At the DFT-PBE level, B-type yttrium oxide shows a lattice constant a of 14.06 Å, a lattice constant b of 3.502 Å and a lattice constant c of 8.656 Å. Experiment gives it a = 13.892, b = 3.494, c = 8.614 Å (synchrotron powder XRD, on the paper's own axes).

At the DFT-PBE level, Au substituting for Ir in Ta-Ir-Co compound TaIrCo2 in P4/mmm, No. 123 (1 out of 8) shows a lattice constant a of 3.782 Å, a lattice constant c of 3.697 Å, a mean distance from the doped site to its 12 nearest neighbours of 2.685 Å and a change in volume per atom of 0.573 %.

At the PBE+D3(BJ) level, InSb3Se3Te3 in P1 shows a lattice constant a of 4.158 Å, a lattice constant b of 7.151 Å and a lattice constant c of 9.831 Å.

According to DFT-PBE, the Ru-Co-Cu-Al compound Ru2CoCuAl2 in Cmmm, No. 65 has a lattice constant a of 4.101 Å, a lattice constant b of 12.46 Å, a lattice constant c of 3.030 Å, a density of 8.118 g/cm³, a mean distance to the nearest neighbour of 2.535 Å and a shortest distance between two atoms of 2.533 Å.

At the DFT-PBEsol level, HfZrGe2O8 in I-4m2, No. 119 shows a lattice constant a of 6.677 Å and a lattice constant c of 6.253 Å.

According to DFT-PBEsol, CaSrF4 (calcium strontium fluoride) in R-3m, No. 166 has a lattice constant a of 3.967 Å and a lattice constant c of 19.35 Å.

At the DFT-r2SCAN level, B2 MgLu shows a lattice constant a of 3.718 Å. Measurements on MgLu (Pm-3m) find a = 3.7 Å (diffraction).

According to DFT-PBE, C substituting for N in HfWN2 (hafnium tungsten nitride) in P-6m2, No. 187 (1 out of 18) has a lattice constant a of 2.969 Å, a lattice constant c of 5.744 Å, a mean distance from the doped site to its 7 nearest neighbours of 2.282 Å and a change in volume per atom of 0.110 %.

According to PBE+D3(BJ), Sb substituting for Se (site 3 of 3) in Pt2SSe3 in P3m1, No. 156 (Sb doping level: 8.33%) has a lattice constant a of 3.741 Å, a lattice constant c of 9.560 Å, a mean distance from the doped site to its 3 nearest neighbours of 2.638 Å and a change in volume per atom of 1.072 %.

At the DFT-PBEsol level, GeSi3 in R3m, No. 160 shows a lattice constant a of 3.881 Å, a lattice constant c of 18.99 Å, a density of 3.156 g/cm³, a mean distance to the nearest neighbour of 2.362 Å and a mean distance from Si to its 4 nearest neighbours of 2.371 Å.

At the DFT-PBEsol level, Ga3AlP4 (gallium aluminum phosphide) in P-4m2, No. 115 shows a lattice constant a of 3.852 Å and a lattice constant c of 10.88 Å.

At the DFT-r2SCAN level, In substituting for Ge (site 2 of 3) in SnGe3 (tin germanide) in P-3m1, No. 164 (1 out of 24) shows a lattice constant a of 4.177 Å, a lattice constant c of 13.85 Å, a mean distance from the doped site to its 4 nearest neighbours of 2.700 Å and a change in volume per atom of 1.248 %.